Simulation summary

HSE06 gives tetragonal perovskite BaO$_{3}$Ti ((001)-plane biaxial strain: +1.5%) a calculated band gap of 3.2 eV. Experimentally, unstrained BaO3Ti (P4mm) has a band gap of 3.2 eV. PBEsol predicts that C$_{2}$SiTi (P3m1) (remark: doubtful) has a mean electronic relative permittivity of 13.90. MS2 gives As$_{5}$Ga$_{6}$Sb (P3m1) ((11$\bar{2}$0)-plane biaxial strain: +4.5%) a volume of 26 Å³ per atom. PBEsol predicts that Ta3Nb2N5 (Amm2) has a formation energy of -1.3 eV per atom. PET-MAD-S 1.6+D3(BJ) (machine-learned potential) predicts that antifluorite CMg$_{2}$ (uniaxial [001] strain of -2.4%) has a volume of 13 Å³ per atom. PBEsol+D3(BJ) predicts that Ga$_{2}$InN$_{3}$ (P3m1) has a calculated smallest direct gap of 0.524 eV. HSE06@PBE predicts that chalcopyrite AgGaSe$_{2}$ (I$\bar{4}$2d) ((001) in-plane biaxial strain of -3.6%, no out-of-plane cell relaxation) has a calculated smallest direct gap of 1.532 eV. In experiments on unstrained AgGaSe2 (I-42d), the band gap is 1.7 eV (optical absorption edge). PBEsol gives alpha-O$_{3}$Ti$_{2}$ (uniaxial [0001] strain of +1%) a volume of 10 Å³ per atom. As measured, unstrained O3Ti2 (R-3c) has a volume of 10.53 Å³/atom (diffraction).